Calculations on orthorhombic TaC (space group Cmcm, #63) with r2SCAN yield a volume of 12.3 Å³ per atom. When TaC (Fm-3m) is measured, the volume is 11.04 Å³/atom (diffraction). With HISS+SOC, we obtain for NaCl-type GaTe (under uniaxial strain of -1% in the [111] direction) a calculated band gap of 0.00 eV. Measurements on unstrained GaTe (C2/m) find a band gap of 1.8 eV (0 K).